First-principles data

ScAt3 (Cmcm) by HSE06+D3(BJ) -> bulk modulus 18 GPa
Ba$_3$As$_2$O$_8$ (R-3m) by PBEsol -> volume 15.5 Å³ per atom [experimental value: volume = 15.63 Å³/atom (diffraction)]
Ag$_2$Ge$_4$Sb$_5$As (Cm) by HSE06 -> density of states within about 0.4 eV of the Fermi level 0.117 states/eV per atom
AlIn3P4 (P-43m), -1% uniaxial strain along [111] by PET-MAD-S 1.6 (machine-learned potential) -> energy relative to the unstrained cell 0.828 meV/atom, uniaxial stress, positive in tension -1.105 GPa
Pb$_4$Zr$_3$O$_{10}$ (I4/mmm) by HSE06 -> calculated band gap 3.13 eV
P$_2$S$_3$ (P-1) by LDA -> hole mass (harmonic mean over directions) 1.077 m_e
SrMgPt2Si2 (P-3m1) by r2SCAN -> resistivity from phonons at 300 K (in the basal plane) 11.34 μΩ cm, resistivity from phonons at 300 K (along c) 200.9 μΩ cm, electron-phonon coupling constant λ 0.487, electrons' mean free path at 300 K 8.468 nm
YCoAl$_2$ (Cmcm), +1% uniaxial deformation along [100] by PBEsol -> volume 17.2 Å³ per atom